Calculated properties

At the WC level, CrB-type CaSi (space group Cmcm) shows a volume per atom of 23.1 A^3/atom. As measured, it has a volume of 24.22 Å³/atom (diffraction).
According to PBEsol, cubic PbHfO3 (optimized from Pm-3m input geometry) has a formation enthalpy of -2.60 eV/atom.
At the PBEsol level, TaMn6Al3As3 (space group P-6m2) shows a volume per atom of 13.5 A^3/atom.
At the MACE-MPA-0 (machine-learned potential) level, Zr2SiPb (space group Pmn21) (-3% uniaxial strain along [010]) shows an E_strain of 4.853 meV per atom and a uniaxial tensile stress (negative in compression) of -2.522 GPa.
At the PET-OMat-S (machine-learned potential) level, V12AlSn3 (space group Pmmm) (at 10 GPa) shows a volume per atom of 14.1 A^3/atom.
According to HSE06@PBE, InGa3Al3As7 (space group Cm) (with the lattice vectors of InGa3Al3P7) has a computed smallest valence-to-conduction band gap at the same k-point of 1.940 eV.
According to PBE, Zr2FeSe2S2 (space group Cm) (biaxial ε∥ = -0.5%, (001) plane) has a magnetic moment of 0.29 μB per atom.
According to EAM (force field), TiMoAl4 (space group F222) has a volume per atom of 17.1 A^3/atom.
At the PBEsol level, ordered Ga0.5Al0.5P (space group Pmn21) (biaxial ε∥ = -3%, (001) plane) shows a longest Al–X distance (X = first-shell neighbor) of 2.343 Å and a strain along the (001) plane normal of 2.818 %.
At the PBEsol level, La2TaAsO8 (space group Cm) (-3% biaxial strain parallel to (001), zero out-of-plane strain) shows a mean nearest-neighbour distance of 1.943 Å, a d_min(O–first shell) of 1.768 Å and a longest O–X distance (X = first-shell neighbor) of 1.967 Å.
At the PBEsol level, ordered Ta1.5Nb0.5C (space group P2/m) shows a formation enthalpy of -0.64 eV/atom.
At the LDA level, MgGeSi2N4 (space group I-4) (at 4 GPa) shows a computed band gap of 0.00 eV.
At the PBE level, ordered PbS0.5Se0.5 (space group R-3m) (biaxial ε∥ = -1.5%, (0001) plane) shows a lowest optical-branch frequency at the BZ center (negative for an imaginary mode) of 31.15 cm-1.
At the PBEsol level, CaNa2ZrS4 (space group Pc) shows a computed smallest valence-to-conduction band gap at the same k-point of 1.730 eV.
According to LDA, ordered Hg0.5Zn0.5O (space group Cmmm) (+1.2% uniaxial deformation along [100]) has a volume per atom of 14.7 A^3/atom.
According to PBEsol, RhCoCuNi (space group C2) (remark: doubtful: it includes the strain energy of another functional's geometry) has an energy difference ΔE with respect to the Pmm2 arrangement having 50% dissimilar-atom pairs of -18.14 meV per atom.
According to PBE+D3, LaCu2 (space group P6/mmm) has a computed band gap of 0.00 eV.
At the PBEsol level, Y2CoGa8 (space group P4/mmm) (+2% uniaxial deformation along [001]) shows a computed band gap of 0.00 eV.
At the r2SCAN level, NbAl2 (space group Fm-3m) shows a density of states N(E) averaged over approximately EF ± 0.2 eV of 0.984 states/eV per atom and an average vF of 4.148 10⁵ m/s.
At the PBE level, B2NP (space group P3m1) shows a harmonic average of the effective mass of holes over crystal directions of 0.326 m_0, an arithmetic mean of the Voigt and Reuss shear moduli of 185.4 GPa, a Young's modulus (Voigt–Reuss–Hill average) of 431.6 GPa, a stiffness matrix element C11 of 444.1 GPa and a stiffness matrix element C12 of 94.12 GPa.
According to r2SCAN, ordered In0.375Al0.625Sb (space group Cm) (remark: doubtful) has a CBM effective mass of 0.18 m_0.
At the PBE level, rutile SnO2 (-1.5% uniaxial deformation along [001]) shows an average Poisson strain of 0.552 %.
According to r2SCAN+D3(BJ), SnF4 (space group I4/mmm) (remark: doubtful) has a d_min(F–first shell) of 1.899 Å.
According to PET-OMAD-S (machine-learned potential), Hf2Zr2WC5 (space group R-3m) (biaxial ε∥ = -0.5%, (0001) plane) has a volume per atom of 11.8 A^3/atom.
According to PBE, CuH2AsO4 (space group Pna21) (-1% uniaxial deformation along [010]) (remark: doubtful: the gap is so narrow that the bands may be inverted) has a CBM effective mass of 0.53 m_0.
According to PBE, MgVPCl (space group P4/mmm) (biaxial ε∥ = -2.25%, (001) plane) has a lattice parameter a of 3.641 Å, a unit-cell edge length c of 5.144 Å, a crystallographic density Dx of 3.449 g cm⁻³, a mean nearest-neighbour distance of 2.572 Å, a d_min(Cl–first shell) of 2.572 Å and a longest Cl–X distance (X = first-shell neighbor) of 2.575 Å.
At the AM05 level, Al3As2Sb (space group I-4m2) (+0.75% uniaxial deformation along [001]) (remark: doubtful) shows a CBM effective mass of 0.13 m_0.
At the MACE-MPA-0 (machine-learned potential) level, AuGaSe2 (space group P3m1) shows a K0 of 46 GPa.
At the r2SCAN+D3(BJ) level, LaCuHf2O6 (space group P4/mmm) shows a formation enthalpy of -3.09 eV/atom.
According to RPBE, SnGeTe2 (space group P4/mmm) has a volume per atom of 30.9 A^3/atom.
At the rVV10 level, GaB3N2P2 (space group Pmm2) shows a crystallographic density Dx of 2.853 g cm⁻³, a mean nearest-neighbour distance of 1.621 Å, a lattice parameter a of 3.075 Å, a b-axis lattice constant of 6.764 Å, a unit-cell edge length c of 5.375 Å and an avg. 1NN shell distance (P site) of 1.888 Å.
According to rVV10, Sn2S2SeTe (space group P3m1) has a crystallographic density Dx of 5.175 g cm⁻³, a mean nearest-neighbour distance of 2.770 Å, a lattice parameter a of 3.886 Å, a unit-cell edge length c of 24.93 Å and a mean distance d_avg of the 6 nearest atoms from the Sn site of 2.988 Å.